Computed values

cubic Ag2O [Pn-3m] / HSE / volume 18 Å³/atom; vs observed: volume = 17.50 Å³/atom (diffraction)
Li2CdGeSe4 [I-42m, No. 121] / HSEsol / calculated least direct gap 2.39 eV / density 4.49 g/cm³ / energy above competing phases 7 meV/atom; vs observed: Li2CdGeSe4 (Pna21): band gap = 2.5 eV (powder, diffuse reflectance); Li2CdGeSe4 (orthorhombic): density = 4.357 g/cm³ (calculated from X-ray cell)
Eu3Cu2Zn2P4 [P-3m1, No. 164] / r²SCAN / shear modulus 52 GPa / Young's modulus 126 GPa
NaLiFe2O4 [Cm] / r2SCAN+U / density 4.33 g/cm³ / energy above competing phases 42 meV/atom